{"formula": "6H-perovskite Ba3CaRu2O9", "case": "neutral Ba vacancy (site 1 of 2), 30-atom supercell", "xc": "r2SCAN meta-GGA", "net spin magnetisation per cell [Bohr magnetons]": 5.992, "largest on-site spin moment [Bohr magnetons]": 1.232}
{"formula": "SnGe", "sg": "F-43m", "case": "As substituting for Ge, 12.5% As", "xc": "DFT (PBE)", "unit-cell parameter a [Å]": 6.237, "average bond length at the dopant site (4 nearest neighbors) [Å]": 2.755, "ΔV_atom/V_atom [%]": 1.537}
{"formula": "CoB (cobalt monoboride)", "sg": "#62", "case": "(001) face, t_film = 5.8 Å", "xc": "DFT-LDA", "E_surf [J m⁻²]": 3.76}
{"formula": "ZrO2", "sg": "C2/m", "case": "(100) surface, 6.3 Å film", "xc": "r2SCAN meta-GGA", "electron affinity χ [eV]": 3.02, "expt.": "ZrO2 (phase not stated): electron affinity = 2.07 eV"}
{"formula": "Mg2Hf3O8", "sg": "P63mc", "case": "Cu substituting for Mg (4-fold site), 1 in 4", "xc": "HSEsol", "remark": "doubtful", "net spin magnetisation per cell [Bohr magnetons]": 1, "largest on-site spin moment [Bohr magnetons]": 0.799}
{"formula": "chalcopyrite ZnGeAs2", "sg": "I-42d", "xc": "PET-OMAD-S+D3(BJ) (machine-learned potential)", "G_Hill [GPa]": 37.39, "VRH Young's modulus [GPa]": 95.26, "elastic modulus C11 [GPa]": 102.5, "elastic modulus C12 [GPa]": 54.70, "elastic modulus C13 [GPa]": 53.80, "elastic modulus C33 [GPa]": 102.4}
{"formula": "IrCoSi2(100) surface", "sg": "#4", "case": "t_film = 9.1 Å", "xc": "PET-OMAD-S (machine-learned potential)", "E_surf [J m⁻²]": 2.31}
{"formula": "HfGeSiN4", "sg": "#9", "xc": "PET-OMAD-S (machine-learned potential)", "heat of formation [eV per atom]": -0.88}
{"formula": "Sc8AlInN10", "sg": "#10", "xc": "DFT (PBEsol)", "remark": "doubtful: it includes the strain energy of another functional's geometry", "enthalpy of mixing ΔH_mix from the R-3m end members Sc4InN5 and Sc4AlN5 [meV atom⁻¹]": 12.19}
{"formula": "Si6CGe5", "sg": "Cm", "case": "Ga substituting for Si (site 3 of 6), 1 in 18", "xc": "DFT-LDA", "unit-cell parameter a [Å]": 10.54, "unit cell dimension b [Å]": 3.704, "cell parameter along the c axis [Å]": 12.34, "average bond length at the dopant site (4 nearest neighbors) [Å]": 2.370, "ΔV_atom/V_atom [%]": 0.143}
{"formula": "Ga4SeS3", "sg": "#8", "case": "two-dimensional crystal, 1 ML", "xc": "PBEsol+D3", "cleaving energy [J m⁻²]": 0.38}
{"formula": "CoNiSi2", "sg": "Pmc21", "xc": "DFT (PBEsol)", "electronic DOS in a window of about ±0.2 eV centered on the Fermi energy [states/eV per atom]": 0.324}
{"formula": "NiSi (nickel monosilicide)", "sg": "#59", "xc": "r2SCAN meta-GGA", "unit-cell parameter a [Å]": 2.991, "unit cell dimension b [Å]": 3.252, "cell parameter along the c axis [Å]": 4.662, "volumetric mass density [g/cm^3]": 6.356, "average nearest-neighbour interatomic distance [Å]": 2.330, "shortest interatomic distance [Å]": 2.330, "expt.": "a = 3.021 Å (synchrotron powder XRD, on the paper's own axes); NiSi (Pnma): density = 5.99 g/cm³"}
{"formula": "In2O3", "sg": "C2/m", "xc": "vdW-DF2", "remark": "doubtful: it includes the strain energy of another functional's geometry", "heat of formation [eV per atom]": -1.52, "expt.": "In2O3 (cubic, Ia-3): formation enthalpy = -925.79 kJ/mol, or -1.919 eV/atom (298.15 K)"}
{"formula": "CsBSe3", "sg": "P21/c", "xc": "PET-OMAD-S (machine-learned potential)", "atomic volume [Å3/atom]": 28.2, "expt.": "volume = 28.56 Å³/atom (diffraction)"}
{"formula": "SiO2", "case": "(0001) film, about 13 Å thick, with S for the outermost O", "xc": "DFT (PBEsol)", "theoretical lowest direct bandgap [eV]": 2.933}
{"formula": "NiAs-type PtSn(11-20) surface", "sg": "#194", "case": "t_film = 4.1 Å", "xc": "r2SCAN meta-GGA", "electronic DOS in a window of about ±0.2 eV centered on the Fermi energy [states/eV per atom]": 0.512}
{"formula": "2H β-gallium monoselenide", "case": "two-dimensional crystal, 2-layer", "xc": "PBEsol+D3(BJ)", "theoretical band gap [eV]": 1.62, "expt.": "GaSe (P63/mmc): band gap = 2.3 eV (film, 3 layers, 77 K, scanning tunnelling spectroscopy)"}
{"formula": "FePd", "sg": "P63/mmc", "case": "(10-10) surface, 4.6 Å film", "xc": "DFT (PBEsol)", "total magnetic moment per atom [μB/atom]": 1.68}
{"formula": "PtPdSi", "sg": "#38", "case": "neutral antisite Pd on the Pt sublattice (4-fold site), relative to the pure elements, supercell of 36 atoms", "xc": "r2SCAN+rVV10", "remark": "doubtful: it includes the strain energy of another functional's geometry", "formation energy [eV]": 0.05}
{"formula": "ZnIn6GeN8", "sg": "#156", "xc": "DFT (PBE)", "unit-cell parameter a [Å]": 6.996, "cell parameter along the c axis [Å]": 5.656}
{"formula": "InAl2P3", "sg": "#156", "xc": "DFT (PBEsol)", "heat of formation [eV per atom]": -0.44}
{"formula": "rock-salt hafnium(IV) carbide", "case": "Sc-on-Hf substitution, substituted fraction x = 1/16", "xc": "DFT (PBE)", "substitution energy E_sub [eV]": 1.10}
{"formula": "Nb5CN4", "sg": "I4/m", "case": "neutral Nb vacancy (next to 2 C and 4 N), 30-atom cell", "xc": "DFT (PBE)", "mean outward relaxation of the nearest neighbours around the defect [Å]": -0.034, "largest displacement of a host atom [Å]": 0.248}